Benchmark for TmFeO3 (Pnma)

### Transverse speed of sound
| source | value | notes |
|---|---|---|
| expt. | 3450 m/s, or 3.45 km/s | from domain-wall velocity plateau |
| r2SCAN+U | 3.36 km/s | calculated |

### Volume
| source | value | notes |
|---|---|---|
| expt. | 11.10 Å³/atom | diffraction |
| PBE0 | 10.91 Å³/atom | calculated |
| r2SCAN+U | 10.96 Å³/atom | calculated |
| LDA | 9.51 Å³/atom | calculated |
| HSEsol | 10.63 Å³/atom | calculated |
| r2SCAN+U+rVV10 | 10.86 Å³/atom | calculated |
| r2SCAN0 | 10.76 Å³/atom | calculated |
| r2SCAN+D4 | 10.81 Å³/atom | calculated |
| HSE06 | 10.91 Å³/atom | calculated |
| PBEsol | 10.65 Å³/atom | calculated |
| PBE | 11.13 Å³/atom | calculated |
| RPBE | 11.49 Å³/atom | calculated |
| BLYP | 11.52 Å³/atom | calculated |
| r2SCAN | 10.88 Å³/atom | calculated |
| revPBE | 11.39 Å³/atom | calculated |

### Magnon bandwidth
| source | value | notes |
|---|---|---|
| expt. | 60 meV | highest magnon energy, roughly, at 7 K, by inelastic neutron scattering, on a single crystal |
| r2SCAN | 95 meV | calculated |